Calculated properties

formula, space group, method, V/N [Å3/atom], experiment
N₂TiZr, R3̄m, PET-OMAD-S (machine-learned potential), 11, -
O₄SnTi, P312, DFT (r2SCAN), 25, -
cubic perovskite CsF₃Hg, -, PET-MAD-S 1.6 (machine-learned potential), 19, volume = 19.09 Å³/atom (diffraction)
AuIn₈Pd, C222, MACE-MPA-0 (machine-learned potential), 25, -
defect chalcopyrite cadmium selenogallate, -, PBEsol+D3, 24, volume = 25.28 Å³/atom (diffraction)
rhombohedral lithium metaniobate, R3c, DFT (PBEsol), 11, "volume = 10.63 Å³/atom (293 K, diffraction)"
S₄TaZr, P2/m, PBE+D3(BJ), 20, -
CsGe₂I₆K, R3m, DFT (LDA), 39, -
E-phase NiSiTi, -, MACE-MPA-0 (machine-learned potential), 13, volume = 13.19 Å³/atom (diffraction)
AsNbO₁₀Ta₂, Amm2, DFT (PBE), 16, -
AlIn₂N₈Sc₄Y, Pm, SevenNet-l3i5 (machine-learned potential), 12, -
Cs2Li2BrCl3, P-4m2, revPBE+D3(BJ), 30, -
Al₂SSe, P6₃mc, DFT (LDA), 22, -
dinickel boride, I4/mcm, DFT (PBEsol), 8, volume = 8.82 Å³/atom (diffraction)
NbP₂Ta, Pc, PET-OMat-S (machine-learned potential), 16, -
strontium zirconium trioxide, Imma, MACE-MPA-0 (machine-learned potential), 14, SrZrO3 (Pnma): volume = 13.79 Å³/atom (diffraction)